Simulation summary

- monoclinic ordered Si0.25Ge0.75N (Pm): GGA-PBEsol average electron effective mass 0.45 m_0
- monoclinic Sr2Pd2Au2Si3Ge (C2): PET-OMat-S (machine-learned potential) polycrystalline transverse sound velocity 2.161 km/s, θD from elastic constants 265.6 K
- rhombohedral NaYSSe (R3m): GGA-PBEsol directional harmonic mean hole mass ⟨1/mh*⟩⁻¹ 0.498 m_0
- Sn2S2SeTe (P3m1): optB88-vdW computed band gap 0.00 eV
- SrGe2Se3 (P-3m1): SCAN mean atomic volume 25.1 Å^3/atom
- cubic MnSTe (F-43m): HSE computed band gap 0.37 eV
- α-Ga2O3 (R-3c), +2% biaxial strain in the (10-10) plane: MS1 computed band gap 2.82 eV [measured: unstrained Ga2O3 (α, corundum, R-3c): band gap = 5.1 eV]
- Ta5Pt (Cmmm): HSE (remark: without LO-TO splitting) ω_max(Γ) 185 cm⁻¹
- rhombohedral ZnIn4N4S (R3m), +1% biaxial strain in the (0001) plane: r²SCAN strain energy per atom 2.564 meV per atom, average of the two in-plane principal stresses (tension taken as positive) 2.494 GPa
- tetragonal Pd2CuSn (P4/mmm): r²SCAN-L mean atomic volume 15.7 Å^3/atom
- NaKH2 (R3m): SevenNet-0 (machine-learned potential) (remark: doubtful: the cell is unstable against strain in DFT) elastic tensor component C11 -15.33 GPa, elastic tensor component C12 45.04 GPa, elastic tensor component C13 2.07 GPa, elastic tensor component C33 42.62 GPa, elastic tensor component C44 -29.80 GPa
- monoclinic LaYO3 (P2_1/m): GW (G0W0@HSE06) computed band gap 4.29 eV
- TaCuGe (P63/mmc), on the lattice of ZrCuGe: HSE lowest Γ-point phonon frequency excluding acoustic modes (imaginary reported as negative) 79.62 cm⁻¹
- tetragonal MgCd2HgS4 (I-42m), -0.5% biaxial strain in the (001) plane: GGA-PBEsol lowest Γ-point phonon frequency excluding acoustic modes (imaginary reported as negative) 41.59 cm⁻¹
- hexagonal Ta4GaC2P (P-6m2): GGA-PBEsol mean atomic volume 13.6 Å^3/atom
- rhombohedral Sb2Se2Te (R-3m), -1% uniaxial strain along [11-20]: rVV10 mean atomic volume 29.9 Å^3/atom [measured: unstrained Sb2Se2Te (R3m): volume = 28.79 Å³/atom (diffraction)]
- monoclinic ScInSb2Se6 (Pm): HLE16 average electron effective mass 0.69 m_0
- rhombohedral Al3B2NP4 (R3m): HSE computed band gap 0.75 eV
- tetragonal LaIr2Ga2 (I4/mmm): PBEsol+U+SOC near-Fermi-level density of states (DOS, window half-width ≈ 0.2 eV) 0.488 states/eV per atom
- AlInS3 (Cc): TASK computed band gap 3.39 eV
- hexagonal RbAcTe2 (P6_3/mmc), on the lattice of CsAcTe2: GGA-PBEsol static dielectric constant 12.9
- tetragonal Na2MgSnSe4 (I-4): GGA-PBEsol mean atomic volume 28.7 Å^3/atom
- YHfZr2N (P4/mmm): GGA-PBEsol enthalpy of formation -0.66 eV/atom
- tetragonal ordered Ba0.5Sr0.5O (P4/mmm): WC computed minimum direct energy gap 2.136 eV